* ScGe2SbTe5 (P3m1): r2SCAN+rVV10 volume 29.0 Å³/atom
* RuIrO4 (Cmmm), +3% uniaxial strain along [010]: rSCAN volume 10.8 Å³/atom
* SrPtGe3 (I4mm): LAK volume 21.2 Å³/atom
* MgCd3SSe3 (P3m1), -3% biaxial strain in the (0001) plane: DFT (PBEsol) volume 25.8 Å³/atom
* C2H5Cl (P21/c), at 2 GPa: rVV10 volume 8.8 Å³/atom; vs observed: C2H5Cl (P21/c) at ambient pressure: volume = 11.05 Å³/atom (120 K, diffraction)
* HfSiO4 (Cmmm), +1.2% (010) biaxial strain: MACE-MPA-0 (machine-learned potential) volume 10.4 Å³/atom; vs observed: unstrained HfSiO4 (I41/amd): volume = 10.73 Å³/atom (diffraction)
* MnCu3Fe6Al6 (C2), +0.5% biaxial strain in the (010) plane: PET-OMat-S (machine-learned potential) volume 12.2 Å³/atom
* GaAl3SbPAs2 (Amm2): DFT (r2SCAN) volume 23.7 Å³/atom